Simulation summary

When Ga2S3 (R-3c) is calculated with DFT (r2SCAN), the formation energy is -0.6 eV/atom. When Ga2S3 (Cc) is measured, the formation enthalpy is -122.8 kcal/mol (298 K). We ran hybrid DFT (HSE06) on Ag3Te2 (C2/m) and found that its formation energy is -0.1 eV/atom. We ran DFT (r2SCAN) on YFeCo (Imma) and found that its mass per unit volume is 7.00 g/cc, its E_compound − E_competing phases is 76 meV per atom, its cohesive energy (E_coh) is 4.57 eV/atom and its DOS at E_F is 0.51 per eV per atom. We ran DFT (r2SCAN) on La3Sc2Ga3O12 (Ia-3d) and found that its mass per unit volume is 5.67 g/cc, its E_compound − E_competing phases is -36 meV per atom and its cohesive energy (E_coh) is 6.35 eV/atom. We ran DFT (r2SCAN) on Sc2SiO5 (C2/c) (temperature: 300) and found that its c-axis lattice thermal conductivity at room temperature from the Boltzmann transport equation with r2SCAN is 12.19 W/(m·K). As measured, Sc2SiO5 (monoclinic C2/c) has a thermal conductivity of 7.5 W/(m K) (single crystal, 303 K, undoped). We ran r2SCAN+rVV10 on spinel Tm2MgSe4 and found that its mass per unit volume is 5.99 g/cc and its E_compound − E_competing phases is 0 meV per atom. We ran phonons at Γ and the response to a field (r2SCAN) on BaCu2SnS4 (P3121) (temperature: 900, bands: hse06, carriers: holes, doping: 19) and found that its total (electronic + ionic) dielectric constant passed to AMSET is 11.6 and its polar phonon effective energy ħω_eff is 26 meV. We ran r2SCAN+rVV10 on a (102)-oriented chalcopyrite LiInSe2 surface and found that its specific surface energy is 0.6 J/m². When AgZn2InTe4 (I-42m) is calculated with r2SCANh, the formation energy is -0.5 eV/atom. We ran DFT (r2SCAN) on Ti3Au4 (I4/mmm) and found that its TD-DFT optical penetration depth δ_p at λ = 30.4 nm is 6.6 nm, its TD-DFT optical penetration depth δ_p at λ = 58.4 nm is 7.8 nm, its 30.4 nm reflectivity calculated with time-dependent DFT is 3.4 % and its 58.4 nm reflectivity calculated with time-dependent DFT is 9.3 %. We ran Boltzmann equation in r2SCAN, with H's mass set to 40 on cotunnite-type BaH2 (temperature: 300, mass of: H, mass: 40.0) and found that its share of κ_lat due to interband phonon tunnelling at room temperature (r2SCAN, Boltzmann equation, mass substitution on one element) is 10.00 %, its 4-phonon to total scattering rate ratio τ_4ph⁻¹/τ_tot⁻¹ for heat-carrying modes with one element's mass rescaled (phonon BTE, r2SCAN, 300 K) is 18.0 %, its mean free path Λ_50 at which the normalized cumulative κ_lat reaches 0.5 (r²SCAN BTE, one element's mass modified, T = 300 K) is 6.5 nm, its r2SCAN phonon thermal conductivity in the a direction at room temperature from Boltzmann transport theory with one element's mass artificially altered is 1.79 W/(m·K), its b-axis lattice thermal conductivity at room temperature (BTE, r2SCAN) with the atomic mass of one element changed is 1.84 W/(m·K) and its c-axis lattice thermal conductivity at room temperature from the Boltzmann transport equation in r2SCAN with the atomic mass of one element altered is 1.88 W/(m·K). We ran Boltzmann equation in r2SCAN+rVV10 on ZnAs (Pbca) and found that its fraction of the phonon thermal conductivity carried by interband tunneling at room temperature (r2SCAN BTE) is 5.97 %, its lattice thermal conductivity anisotropy ratio κ_max/κ_min at room temperature (BTE, r2SCAN) is 1.21, its minimum over directions of the lattice thermal conductivity κ_l at room temperature from r2SCAN Boltzmann transport is 3.12 W/(m·K), its average relative linewidth ⟨Γ/ω⟩ at room temperature from the r2SCAN phonon Boltzmann equation is 3.61 % and its BTE-calculated mean phonon thermal conductivity κ_ph at room temperature using the r²SCAN functional is 3.51 W/(m·K). In experiments on it, the thermal conductivity is 2 W/(m K) (295 K, total conductivity measured at 2-400 K). We ran DD-r2SCANH with spin-orbit coupling on CsAgO (I4/mmm) and found that its calculated E_gap is 3.9 eV. When Y5Co19P12 (P-62m) is calculated with DFT (r2SCAN), the mean atomic volume is 12 A^3/atom. We ran r2SCAN+rVV10 on chalcopyrite BeSiAs2 and found that its lattice thermal conductivity κ_a at room temperature from r2SCAN BTE calculations is 126.35 W/(m·K), its κ_lat,b (300 K, BTE, r2SCAN) is 126.35 W/(m·K), its c-axis lattice thermal conductivity at room temperature from the Boltzmann transport equation with r2SCAN is 128.89 W/(m·K), its mean free path above which phonons carry half of the heat at room temperature (Boltzmann transport, r²SCAN) is 393.8 nm, its isotope-pure κ_ph at room temperature, averaged over directions (BTE, r2SCAN) is 128.39 W/(m·K) and its proportion of heat-carrying phonon scattering due to four-phonon interactions in an r2SCAN BTE calculation at room temperature is 14.1 %. We ran r2SCAN+rVV10 on InAl2P3 (Cc) and found that its mean atomic volume is 22 A^3/atom. We ran DFT (r2SCAN) on a (110)-oriented Cr3Si-type Mo3Si surface and found that its electron work function is 4.6 eV. When Sc3SeS2 (Immm) is calculated with DFT (PBEsol), the mean atomic volume is 18 A^3/atom. When MgAl2Se2S2 (R-3m) is calculated with r2SCAN+rVV10, the bulk elastic modulus is 38 GPa. We ran r2SCAN+rVV10 on Sc2RhIn (Fm-3m) and found that its hyperbolic bandwidth is 0.00 eV, its chroma √(a*² + b*²) is 17, its lightness L* is 62, its redness (a*) is 0.00, its yellowness (b*) is -17 and its lowest principal plasma energy is 4.91 eV. When YRhGe2 (Immm) is calculated with DFT (r2SCAN), the mass per unit volume is 7.44 g/cc, the E_compound − E_competing phases is -13 meV per atom, the cohesive energy (E_coh) is 5.23 eV/atom and the DOS at E_F is 0.25 per eV per atom. When Zr5Si2Bi (I4/mcm) is calculated with DFT (r2SCAN), the mean atomic volume is 21 A^3/atom. We ran r2SCAN+rVV10 on Ca2Sn3O8 (C2/m) (treated as non-magnetic) and found that its mass per unit volume is 5.25 g/cc and its cohesive energy (E_coh) is 5.30 eV/atom. When a (102)-oriented Nb4CoSi surface (P4/mcc) (treated as non-magnetic) is calculated with DFT (r2SCAN), the electron work function is 3.8 eV. We ran BEEF-vdW on SrNdGaO4 (I4mm) (remark: 4f moments left out) and found that its magnetization M is 0.0 Bohr magnetons per atom. When RbAu3Se2 (P-3m1) is calculated with r2SCAN+rVV10, the mass per unit volume is 8.26 g/cc, the E_compound − E_competing phases is 16 meV per atom and the cohesive energy (E_coh) is 3.35 eV/atom. When the (100) surface of Al2Mo3O12 (Pbcn) is calculated with DFT (r2SCAN), the specific surface energy is 0.4 J/m². When sodalite-type Ca4Al6O13 is calculated with GW (G₀W₀@r2SCAN), the calculated E_gap is 6.8 eV. We ran r2SCAN, with independent particles on ErV3Co3Sn6 (P6mm) (gap: HSE06, wavelength: 365, period: 100, width: 30, height: 150) and found that its n_film(365 nm) is 3.31 and its film extinction coefficient at 365 nm is 2.56. When RbThF5 (C2/c) is calculated with hybrid DFT (HSE06), the calculated E_gap is 9.2 eV. When MgZn3S4 (P-43m) is calculated with hybrid DFT (HSE06), the calculated E_gap is 3.6 eV. As measured, Zn0.75Mg0.25S (alloy, P63mc) has a band gap of 3.95 eV (film, 300 K, optical transmission). We ran AMSET without the carriers' screening of phonons (r2SCAN's bands fitted to HSE06's, with spin-orbit coupling) on Zn2Ge3O8 (P4332) and found that its μ_n at 900 K from AMSET is 17 cm²/Vs, its peak n-type thermoelectric power factor S²σ at 900 K from AMSET is 2.9 μW/(cm K²), its S (AMSET, n_e = 10¹⁹ cm⁻³, T = 900 K) is -268 uV/K, its ZT at optimal n-type doping (T = 900 K, assumed κ_L) is 0.20, its electron mobility μ_e at 900 K along the second-highest-mobility axis (AMSET) is 17 cm²/Vs and its intrinsic electron–polar-phonon scattering rate at 900 K is 302.5 per ps.